fcc Ir; PBE; electronic DOS in a window of about ±0.4 eV centered on the Fermi energy: 0.998 states/eV per atom
Bi2Sn2Ni3 (space group Cm, no. 8), -1% biaxial strain in the (010) plane; LDA (remark: doubtful: the k-mesh, or the interpolation on it, may be too coarse); electronic DOS in a window of about ±0.2 eV centered on the Fermi energy: 0.423 states/eV per atom
SnGeO4 (space group Cmmm), -1% biaxial strain in the (001) plane; HSE06@PBE; calculated lowest direct bandgap: 2.457 eV
rutile GeO2, -1.2% uniaxial strain along [001]; PBE0@PBE; calculated band gap: 4.32 eV [experimental value: unstrained GeO2 (rutile, P42/mnm): band gap 4.68 eV]
Sn4S3Se5 (space group Cm, no. 8), Cm order with 46% unlike pairs; HSEsol; calculated lowest direct bandgap: 1.340 eV
ZrMo3Te8 (space group Pm); rVV10; lattice parameter along the a axis: 6.648 angstrom; b lattice parameter: 3.583 angstrom; cell parameter along the c axis: 13.75 angstrom; D_calc: 7.111 g/cm³; mean nearest-neighbour distance: 2.804 angstrom; interaxial angle β in the conventional cell: 93.60 degrees
R8 Si (space group R-3), at 7.5 GPa; EDIP (force field) (remark: without LO-TO splitting); ω_max(Γ): 704 cm⁻¹ [experimental value: Si (diamond cubic, Fd-3m) at ambient pressure: highest zone-centre phonon 520 cm⁻¹ (single crystal, micro-Raman)]
HfSiO4 (space group P21), -3% biaxial strain in the (001) plane; MACE-MPA-0 (machine-learned potential); volume: 19.4 Å³ per atom [experimental value: unstrained HfSiO4 (I41/amd): volume 10.73 Å³/atom (diffraction)]
GaW3C (space group Pm-3m, no. 221); PBEsol; orientationally averaged unscreened plasma frequency: 5.048 eV; ρ0λ averaged over transport directions: 10.57 10⁻¹⁶ Ω m²; Poisson's ratio from the Hill-averaged bulk and shear moduli: 0.320; polycrystalline longitudinal sound velocity: 5.358 km s⁻¹; polycrystalline transverse sound velocity: 2.757 km s⁻¹; Debye temperature from elastic constants: 381.7 K
cubic LaAlO3 (space group Pm-3m), +1.6% biaxial strain in the (001) plane; r2SCAN+D4; strain-induced change in total energy: 6.396 meV/atom; ⟨σ∥⟩ (tension positive): 6.079 GPa
MgGeN2 (space group R3m), -1% biaxial strain in the (0001) plane; PET-OMAD-S (machine-learned potential); strain-induced change in total energy: 2.318 meV/atom; ⟨σ∥⟩ (tension positive): -3.239 GPa
GaInCdSe4 (space group I-4, no. 82), -4.5% biaxial strain in the (110) plane, other dimensions held; r2SCAN; electron effective mass m*: 0.15 mₑ
wurtzite AlN (space group P63mc, no. 186), +2% uniaxial strain along [11-20]; MEAM (force field); strain-induced change in total energy: 1.695 meV/atom; longitudinal stress in uniaxial tension (+) or compression (−): 2.068 GPa
6H-SiC, started as P63mc (form 2); PBE+D3(BJ); E − E(P63mc, form 1): -0.14 meV/atom
AlInO3 (space group R32, no. 155); PBEsol; volume: 10.6 Å³ per atom
ScInN2 (space group R3m, no. 160); PBE; electron effective mass m*: 0.19 mₑ
Pt3CoGeSi3 (space group Pm, no. 6); PBEsol (remark: doubtful: it includes the strain energy of another functional's geometry); formation energy per atom: -0.64 eV/atom
anatase-type SnO2; r2SCAN; lowest ω_opt(Γ) (< 0 if imaginary): 153.5 cm⁻¹; ε∞ (isotropic average): 3.773; mean long-wavelength refractive index: 1.942 [experimental value: SnO2 (P42/mnm): refractive index 2.09 (at 589 nm); SnO2 (rutile, P42/mnm): electronic permittivity 3.92 (low temperature)]
CsCl-type RuSi (space group Pm-3m), at 12 GPa; PET-MAD-S 1.6 (machine-learned potential) (remark: without LO-TO splitting); ω_max(Γ): 288 cm⁻¹
Cu3Ni3LiGe (space group Amm2, no. 38); PBEsol; electronic DOS in a window of about ±0.2 eV centered on the Fermi energy: 0.476 states/eV per atom
V2Hf3N5 (space group R-3m, no. 166), +1% biaxial strain in the (0001) plane; PBEsol; lattice parameter along the a axis: 3.130 angstrom; cell parameter along the c axis: 36.56 angstrom; D_calc: 11.36 g/cm³; mean nearest-neighbour distance: 2.160 angstrom; shortest N nearest-neighbour distance: 2.119 angstrom; d_max from N to its first coordination shell: 2.254 angstrom
ZrPtS4 (space group P2/m), -1.2% uniaxial strain along [010]; PBE+D3(BJ); lattice parameter along the a axis: 5.650 angstrom; b lattice parameter: 3.564 angstrom; cell parameter along the c axis: 5.843 angstrom; D_calc: 5.856 g/cm³; mean nearest-neighbour distance: 2.447 angstrom; shortest S nearest-neighbour distance: 2.414 angstrom
Ca4KAsO3 (space group P-6m2, no. 187), -3% biaxial strain in the (10-10) plane; HSE06@PBE; calculated band gap: 2.05 eV
Zn2CdS2Te (space group P3m1, no. 156), -0.5% biaxial strain in the (11-20) plane; Stillinger-Weber (force field); volume: 24.0 Å³ per atom